According to LAK, Au2In6Sn (P-3m1) (P3m1 order with 17% unlike pairs) (remark: doubtful) has an electronic density of states near the Fermi level (within about 0.4 eV) of 0.296 states/eV per atom.
At the revTPSS level, ordered Mg0.5Zn0.5O (R-3m) (R-3m order with 38% unlike pairs) (remark: doubtful: it includes the strain energy of another functional's geometry) shows an energy difference ΔE with respect to the R-3m arrangement having 25% dissimilar-atom pairs of -0.573 meV per atom.
According to r²SCAN, rock-salt NZr has an average volume per atom of 12.1 Å3/atom. As measured, NZr (Fm-3m) has a volume of 11.99 Å³/atom (diffraction).
According to HSE06@PBE, ordered Al0.75Ga0.25N (Pm-3m) (at 6 GPa) has a calculated band gap of 3.38 eV. Experiment gives Al0.75Ga0.25N (alloy, P63mc) a band gap of 5.2 eV (film, doped, 295 K, photoluminescence).
At the LDA level, ordered CdS0.5Se0.5 (P3m1) shows a compression modulus of 68 GPa.
According to PBEsol, Ba4P2FCl (C2/m) (+1% biaxial strain in the (010) plane) has a unit-cell parameter a of 14.50 Å, a length of lattice vector b of 4.511 Å, a c of 7.966 Å, a density ρ of 4.315 g cm⁻³, an average nearest-neighbor distance ⟨d_NN⟩ of 3.141 Å and a distance from barium to the closest atom in its first coordination shell of 3.122 Å.
According to r²SCAN, rutile TiO2 (P42/mnm) (+1.5% biaxial strain in the (001) plane) has a strain-induced change in total energy of 5.001 meV per atom and a mean biaxial stress (tension positive) of 5.438 GPa.
At the PBEsol level, ErF2H2Li (R3m) (at 8 GPa) shows a largest local spin magnetic moment μ_spin of 2.694 μB.
At the GFN1-xTB (tight binding) level, MoS2Se2W (Pm) (-4.5% biaxial strain in the (001) plane, other dimensions held) shows a calculated minimum direct energy gap of 1.294 eV. When MoS2Se2W (alloy, P63/mmc) is measured, the optical gap is 1.74 eV (nanostructure, UV-Vis absorbance).
According to PBEsol, LiNa2CuS2 (P-6m2) has a Voigt–Reuss–Hill shear modulus of 26.08 GPa, a Young's modulus E in the Hill approximation of 65.02 GPa, an elastic modulus C11 of 117.0 GPa, an elastic modulus C12 of 46.46 GPa and an elastic modulus C13 of 19.29 GPa.
According to PET-OMAD-S (machine-learned potential), Cd2Hg3ZnTe6 (P3m1) (P3m1 order with 10% unlike pairs) has an average volume per atom of 33.4 Å3/atom.
At the MACE-MPA-0 (machine-learned potential) level, PbSn4S5 (I4/mmm) shows a lowest zone-center optical phonon frequency (negative if imaginary) of -56.37 cm⁻¹.